Computed values

SrAu4CTe [R3m]
functional: PET-MAD-S 1.6 (machine-learned potential)
lowest optical phonon frequency at Γ (imaginary shown as negative): -39.70 1/cm

CuPt-ordered InGaP2 [#160], (0001) biaxial strain, ε = +3%
functional: GW (G0W0 from PBE)
calculated direct band gap: 0.985 eV
experimental value: unstrained Ga0.5In0.5P (CuPt-ordered, R3m): band gap 1.85 eV (298 K, ordered alloy, smallest gap observed)

Na3Cd2 [P4/mmm], at 2 GPa
functional: DFT (PBEsol)
V/N: 24.5 A^3/atom

In6SbAs5 [#156], -2% uniaxial strain parallel to [0001]
functional: GFN1-xTB (tight binding)
energy relative to the unstrained structure: 1.779 meV/atom
uniaxial normal stress (compression negative): -0.952 GPa

SnHgSeTe, 2D sheet, biaxially strained in plane by +2.25%
functional: DFT (PBE)
calculated E_gap: 0.36 eV

CaCu3V4O12 (calcium copper vanadium oxide) [#204]
functional: DFT (PBE)
V/N: 9.8 A^3/atom
experimental value: volume 9.66 Å³/atom (diffraction)

Ga2TeSe [P63mc]
functional: rev-vdW-DF2
calculated E_gap: 0.32 eV
experimental value: GaTe0.5Se0.5 (alloy, monoclinic, C2/m): band gap 1.8 eV (nanostructure, photoluminescence)

Cs2SrV4O12 (cesium strontium vanadium oxide) [#123], +3% uniaxial strain parallel to [001]
functional: DFT (PBEsol)
electron band mass: 2.24 mₑ

Cu3Au-type CdPt3, with the lattice vectors of MnPt3
functional: DFT (PBE)
near-Fermi-level density of states (DOS, window half-width ≈ 0.2 eV): 0.851 states/eV per atom
average band velocity magnitude at E_F: 4.611 10⁵ m/s
shear modulus (VRH average): 80.47 GPa
VRH-averaged elastic modulus E: 221.5 GPa
C12: 266.6 GPa
C44: 114.5 GPa

cubic Cs3AlF6, +2% uniaxial strain parallel to [111]
functional: DFT (r2SCAN)
ε(0): 9.2

Mn3Ru3Ge2 (manganese ruthenium germanide) [#38]
functional: DFT (PBEsol)
total magnetic moment per atom: 0.90 μB per atom

GaAs (gallium arsenide) [#194]
functional: DFT (PBEsol)
remark: doubtful
ΔE relative to the WZ phase: 264.9 meV/atom

Ta2Nb3C5 (tantalum niobium carbide) [#12]
functional: DFT (r2SCAN)
near-Fermi-level density of states (DOS, window half-width ≈ 0.2 eV): 0.324 states/eV per atom

Mo4S3Se3Te2 [#6]
functional: PBE+D3(BJ)
remark: doubtful
electron band mass: 0.54 mₑ

CuAlSn2O6 (copper aluminum tin oxide) [#146]
functional: MACE-MPA-0 (machine-learned potential)
bulk modulus K: 166 GPa

Cd3F2Br4 [#139], (001) biaxial strain, ε = +2.4%
functional: SevenNet-0 (machine-learned potential)
energy relative to the unstrained structure: 5.651 meV/atom
⟨σ_∥⟩ (tension positive): 1.116 GPa

WC-type MoN, +3% biaxial (0001) strain at constant perpendicular cell length
functional: DFT (r2SCAN)
near-Fermi-level density of states (DOS, window half-width ≈ 0.2 eV): 0.569 states/eV per atom
average band velocity magnitude at E_F: 5.967 10⁵ m/s

Ta-Mn-Ru-Al compound TaMnRuAl [#216], (001) biaxial strain, ε = -1%
functional: DFT (LDA)
ρ: 11.38 g/cm^3
mean nearest-neighbour distance: 2.584 Å
shortest Mn–neighbor distance in the first coordination shell: 2.584 Å
longest Mn bond length in the first coordination shell: 2.584 Å
relative change in the (001) interplanar spacing: 0.972 %

AlB2-type HfB2 [#191], -3% uniaxial strain parallel to [0001]
functional: DFT (PBEsol)
remark: without LO-TO splitting
highest Γ-point phonon frequency: 796 1/cm

CrVO4 (chromium vanadium oxide) [#113], (100) biaxial strain, ε = -2.4%
functional: PBEsol+U
maximum spin magnetic moment on a single atom: 2.760 Bohr magnetons
experimental value: unstrained CrVO4 (Cmcm): ordered moment 2.1 μB (powder, for Cr, 4.2 K, low-resolution neutron diffraction)

wurtzite InN [#186], (11-20) biaxial strain, ε = +1%
functional: DFT (LDA)
calculated E_gap: 0.00 eV
experimental value: unstrained InN (P63mc): band gap 0.7 eV (approximate)

Ba2TiZrO6 (barium titanium zirconium oxide) [#123], -2% uniaxial strain parallel to [100]
functional: rigid-ion Morse (force field)
V/N: 13.6 A^3/atom

Pb2ZrTiO6 (lead zirconium titanium oxide) [#99], +0.75% uniaxial strain parallel to [100]
functional: DFT (PBEsol)
V/N: 13.4 A^3/atom

Bi2S3 (bismuth sulfide), 2D sheet
functional: PBEsol+D3
in-plane ⟨Y_2D⟩: 68.81 N/m

Ta2O5 (tantalum oxide) [#65], (001) biaxial strain, ε = +1.6%
functional: DFT (PBE)
remark: without LO-TO splitting
highest Γ-point phonon frequency: 774 1/cm

Al3As2Sb [#156]
functional: DFT (PBEsol)
remark: doubtful
electron band mass: 0.10 mₑ

argutite (GeO2), under an applied pressure of 6 GPa
functional: TPSS
remark: without LO-TO splitting
highest Γ-point phonon frequency: 854 1/cm
experimental value: GeO2 (rutile-type, P42/mnm) at ambient pressure: highest zone-centre phonon 873 cm⁻¹ (300 K, micro-Raman spectroscopy)

Ni2GeSi [Pmm2], +2% uniaxial strain along [100], other dimensions held
functional: DFT (PBE)
near-Fermi-level density of states (DOS, window half-width ≈ 0.2 eV): 0.331 states/eV per atom
average band velocity magnitude at E_F: 5.741 10⁵ m/s
energy relative to the unstrained structure: 2.485 meV/atom
uniaxial normal stress (compression negative): 2.963 GPa

InVN2Cl2 [#8], (100) biaxial strain, ε = -1%
functional: DFT (LDA)
V/N: 17.2 A^3/atom

SiPCl [#46]
functional: DFT (LDA)
hole effective mass (harmonic mean over directions): 1.015 mₑ

zinc-blende CrSb [F-43m]
functional: DFT (PBEsol)
ρ: 5.273 g/cm^3
mean nearest-neighbour distance: 2.610 Å
lattice parameter a: 6.027 Å
minimum pair distance r_min around Cr sites: 2.610 Å
experimental value: CrSb (P63/mmc): density 7.11 g/cm³

rutile CoF2, (001) biaxial strain, ε = +1.6%
functional: PW91
remark: without LO-TO splitting
highest Γ-point phonon frequency: 444 1/cm